DFT results

## K₂MgGeTe₄ (#121), on the lattice of K2MgSnTe4
vdW-DF2 results
theoretical bandgap energy: 0.44 eV

## Sr2Ir2AlSi (P4mm), -3% biaxial strain in the (001) plane
HSE06 results
theoretical bandgap energy: 0.00 eV

## lead zirconate (#8)
RS-DDH results
theoretical bandgap energy: 3.87 eV

## Cu₂SnCl₆ (#146)
DD-r2SCANH results
theoretical bandgap energy: 2.79 eV

## BiSbO₃ (#33)
DD-r2SCANH results
theoretical bandgap energy: 4.09 eV

## SrBi₂S₆ (#162)
r2SCAN+SOC results
theoretical bandgap energy: 0.25 eV

## Ba₃CaTe₄ (#65), -2% biaxial strain in the (001) plane
HSE06 results
theoretical bandgap energy: 2.15 eV

## Cr3Si-type Ti₃Pt, at 3 GPa
mBEEF results
theoretical bandgap energy: 0.00 eV
experimental value: Ti3Pt (A15, Pm-3n) at ambient pressure: band gap = 0 eV (a metal, no gap)

## TiZn (#123)
r2SCAN+SOC results
theoretical bandgap energy: 0.00 eV

## wurtzite beryllium oxide (#186), +1% biaxial strain in the (10-10) plane
r2SCAN results
theoretical bandgap energy: 8.34 eV
experimental value: unstrained BeO (wurtzite, P63mc): band gap = 10.5 eV (approximate value)

## CuGa₃P₂S₂ (#115)
HSE12 results
theoretical bandgap energy: 2.34 eV

## La₂Lu₂S₄TeSe (#5)
HISS results
theoretical bandgap energy: 3.02 eV

## LiSnAs (#166), -1% biaxial strain in the (10-10) plane
LAK results
remark: doubtful: so small a gap may close between the k-points
theoretical bandgap energy: 0.04 eV

## L12 VRh₃, +2.4% uniaxial strain along [001]
HSE06 results
theoretical bandgap energy: 0.00 eV

## lithium scandate (#122)
MGGAC results
theoretical bandgap energy: 5.36 eV

## Hg₄S₂SeTe (#160)
HSE06 results
theoretical bandgap energy: 0.00 eV

## B₂Al₂PSb₂As (#5)
PBEsol results
theoretical bandgap energy: 0.27 eV

## VZr₂Se₃S₃ (#1)
HSE12s results
remark: doubtful
theoretical bandgap energy: 0.47 eV

## potassium tetrabromopalladate(II) (#139)
HSE06 results
theoretical bandgap energy: 2.78 eV
experimental value: K2PdBr4 (P4/mmm): optical gap = 1.82 eV (single crystal, 8 K, optical absorption)

## VRhZn (#129), -3% biaxial strain in the (001) plane, other dimensions held
r2SCAN+D3(BJ)-ATM results
theoretical bandgap energy: 0.00 eV

## CuCNSe (#186), on the lattice of CuCNS
M08-HX results
theoretical bandgap energy: 5.13 eV

## LiVOsSn (#216)
PBE0 results
theoretical bandgap energy: 1.48 eV

## scheelite-type barium tungstate (#88), -2% biaxial strain in the (001) plane
HSE06 results
theoretical bandgap energy: 6.37 eV

## MgCd₄Te₅ (#119), -2% biaxial strain in the (001) plane
AM05 results
theoretical bandgap energy: 1.03 eV